Compound & Symmetry & Method & Elastic shear modulus [GPa] & Modulus of elasticity [GPa] & Poisson's ratio σ & Mass density [g/cc] & Bulk modulus [GPa] & Universal anisotropy index (5G_V/G$_R$ + K$_V$/K$_R$ − 6) & experimental value \\
\hline
Cs$_8$Au$_3$Br$_4$ & C2/m & r2SCAN+rVV10 & 4.4 & 11.6 & 0.32 & 4.38 & 10.8 & 4.7 & - \\
BiCoIrO$_6$ & P4$_2$nm & r2SCAN+U & 74.6 & 195 & 0.31 & 8.72 & 162 & 2.0 & - \\
CaMg$_2$In & F$\bar{4}$3m & r2SCAN & 23.7 & 59.0 & 0.24 & 3.40 & 38.5 & 1.8 & - \\
C15H12BrNO & P21 & r2SCAN+rVV10 & 4.9 & 13.1 & 0.32 & 1.67 & 12.1 & 5.3 & - \\
Mn$_3$CoP$_2$ & Pmc2$_1$ & r2SCAN & 106 & 263 & 0.24 & 6.70 & 165 & 0.11 & - \\
YAgSi$_2$ & Cmcm & r2SCAN & 54.5 & 139 & 0.27 & 5.62 & 99.8 & 0.15 & - \\
CaNi$_2$AsP & I4mm & r2SCAN & 62.9 & 157 & 0.25 & 5.76 & 104 & 0.41 & - \\
LaCo2AlC & Cmcm & r2SCAN & 61.1 & 150 & 0.23 & 6.48 & 91.4 & 0.50 & - \\
BaLa$_2$WO$_7$ & P2$_1$/c & r2SCAN & 53.5 & 137 & 0.28 & 7.30 & 102 & 0.31 & - \\
InNb$_6$Te$_3$Se$_5$ & P$\bar{6}$ & r2SCAN & 47.6 & 119 & 0.25 & 7.33 & 78.5 & 0.21 & - \\
orthorhombic potassium sulfate & - & r2SCAN & 18.6 & 47.3 & 0.27 & 2.69 & 34.4 & 0.12 & shear modulus = 17.4 GPa, Young's modulus = 44.1 GPa, Poisson's ratio = 0.27, density = 2.663 g/cm³ (arcanite, 298 K) \\
Y3Ni4Al2 & C2/m & r2SCAN & 37.0 & 98.9 & 0.34 & 5.72 & 99.6 & 0.63 & - \\
Ca$_2$LaCu$_4$Ga$_2$ & C2/m & r2SCAN & 28.8 & 75.3 & 0.31 & 5.63 & 65.1 & 0.69 & - \\
MgPt$_2$Cu & P4/mmm & r2SCAN & 70.2 & 185 & 0.32 & 13.8 & 172 & 0.92 & - \\
BaPt & Cmcm & r2SCAN & 17.9 & 47.7 & 0.33 & 9.33 & 46.5 & 0.14 & - \\
Ba$_3$Mo$_2$O$_6$N$_2$ & R$\bar{3}$m & r2SCAN & 31.4 & 82.7 & 0.32 & 5.45 & 72.8 & 0.38 & - \\
HfTiCN & R3m & r2SCAN & 195 & 470 & 0.20 & 9.55 & 264 & 0.00 & HfTiCN (alloy, Fm-3m): Poisson's ratio = 0.21 (sound velocity) \\
Ca2Ag5Zn2 & P4/mmm & r2SCAN & 16.4 & 45.2 & 0.38 & 6.87 & 63.8 & 0.99 & - \\
BaAuGe & P213 & r2SCAN & 20.3 & 54.3 & 0.34 & 8.08 & 56.5 & 0.46 & - \\
Ga$_5$P$_3$Te$_2$S & Pmm2 & r2SCAN & 36.4 & 90.7 & 0.25 & 4.66 & 59.4 & 0.84 & - \\
L12 CrPt$_3$ & - & r2SCAN & 90.1 & 240 & 0.33 & 17.8 & 237 & 0.18 & - \\
Sc$_2$CuAu & Fm$\bar{3}$m & r2SCAN & 43.6 & 115 & 0.32 & 7.97 & 108 & 0.41 & - \\
Mg2In2Bi & P-1 & r2SCAN+rVV10 & 8.5 & 24.1 & 0.41 & 6.50 & 44.2 & 4.8 & - \\
PdSiSeS$_2$ & C2/m & r2SCAN+rVV10 & 12.7 & 33.1 & 0.30 & 4.24 & 22.8 & 5.8 & - \\